r2SCAN+U gives CuNiCoFeO4 (P2_1/m) a heat of formation of -1.24 eV per atom.
a study of an altermagnet's splitting in HSE06 (with r2SCAN+U's k-mesh correction) predicts that FeTiO3 (Cc) (remark: from a coarse k-mesh) has an average altermagnetic spin splitting (HSE06) of 0.023 eV.
DFT-r2SCAN gives CaMo4Au2 (R3m) a ρ_calc of 10.37 g/cm³, an E_compound − E_competing phases of 293 meV per atom, a cohesive energy (E_coh) of 4.53 eV per atom and a Fermi-level density of states of 0.59 per eV per atom.
a photovoltaic cell's simulation (drift-diffusion, with HSE06's gap and AMSET on r2SCAN's bands) gives ZnAlAsTe (R3m) (light: sun, lifetime: 1, gap: HSE06, bands: semilocal) a photovoltaic efficiency η in sunlight of 17.5 %, an open-circuit voltage under solar illumination of 0.96 V, a Jsc/Pin under sunlight of 227 mA/W and a solar cell fill factor in sunlight of 80 %.
DFT-r2SCAN gives Mn6Fe (R-3) a heat of formation of 0.07 eV per atom.
DFT-r2SCAN gives YMn4Al8 (I4/mmm) a magnetic moment of 0.00 μB per atom.
In experiments on TeO2 (alpha-TeO2 (paratellurite), P41212), the smallest direct gap is 3.79 eV (powder, diffuse reflectance spectroscopy). DFT-HSE06 gives tellurium dioxide (Pbcn) a calculated minimum direct band gap of 4.49 eV.
DFT-r2SCAN gives W2Mo2Mn (P4/nmm) a largest local moment of 2.99 μB, a magnetization of 0.00 T, a magnitude of the spin polarisation of the Fermi-level density of states of 0.00 % and an energy by which FM order is favored over the best competing order of -58 meV per magnetic atom.
r2SCAN+rVV10 predicts that NaBaB11C (P4mm) has a magnetic moment of 0.00 μB per atom.
r2SCAN+rVV10 gives FeSc2RuTe6 (Pc) a volume per atom of 25.8 Å^3/atom.
r2SCAN+rVV10 predicts that CdSb2 (I41/amd) has a heat of formation of 0.04 eV per atom.
r2SCAN+rVV10 predicts that CrHfNSe2 (R-3m) has a calculated minimum direct band gap of 1.33 eV.